1. Ta2Si3C5 (space group P3m1): MACE-MPA-0 (machine-learned potential) lowest optical phonon at the zone centre (negative if imaginary) 27.30 cm⁻¹
2. antiperovskite Ca3SnO (space group Pm-3m), under +4.5% shear between [001] and [110]: HSE calculated band gap 0.22 eV
3. CaTi4Se8 (space group R-3m): GGA-PBE volume 24.4 Å³/atom
4. ordered Cd0.5Zn0.5Te (space group P3m1), -0.75% equibiaxial strain in (0001): GGA-PBE lowest optical phonon at the zone centre (negative if imaginary) 30.85 cm⁻¹
5. ScGa3Al4N8 (space group Cm): GGA-PBEsol volume 11.3 Å³/atom
6. ordered Ga0.5Al1.5O3 (space group Cm): DFT-LDA calculated smallest direct gap 3.704 eV; vs measured: Ga0.5Al1.5O3 (alloy, R-3c): band gap 7.88 eV (film, XPS energy-loss onset)
7. Hg5Se4Te (space group I-4m2): GGA-PBE energy of formation -0.20 eV/atom
8. Pd2PBr (space group P-6m2): DFT-LDA calculated band gap 0.00 eV
9. Pb3SnSe4 (space group P4/mmm), [110] axis strained uniaxially by +2.4%: GGA-PBE (remark: doubtful: the gap is so narrow that the bands may be crossed or inverted) calculated smallest direct gap 0.032 eV
10. Pb2TiRuO6 (space group Pmm2), +1.6% biaxial strain in the (001) plane: GGA-PBE volume 12.9 Å³/atom
11. W5MoN6 (space group Pmm2), +0.75% shear strain between [010] and [001]: GGA-PBE mean distance to the nearest neighbour 2.168 Å, shortest distance from Mo to its first shell of neighbours 2.226 Å, longest distance from Mo to its first shell of neighbours 2.358 Å
12. Ge2STe (space group Cm), +2% biaxial strain in the (001) plane: GW (G₀W₀@PBE) calculated band gap 0.31 eV
13. InGa2N3 (space group P3m1): GGA-PBEsol volume 12.7 Å³/atom
14. ordered GaAs0.8Sb0.2 (space group I-4m2): GGA-PBEsol (remark: doubtful: the gap is so narrow that the bands may be crossed or inverted) calculated smallest direct gap 0.102 eV
15. potassium yttrium tetrafluoride (space group R-3m): r²SCAN (remark: doubtful: it includes the strain energy of another functional's geometry) energy of formation -4.02 eV/atom
16. Ni2In3 (space group P-3m1): GGA-PBE density of states within about 0.2 eV of the Fermi level 0.336 states/eV per atom